MACE-MPA-0 (machine-learned potential) gives hexagonal DyH$_3$O$_3$ (space group P6$_3$/m) a V/N of 8.8 Å3/atom. As measured, DyH3O3 (P63/m) has a volume of 8.74 Å³/atom (diffraction).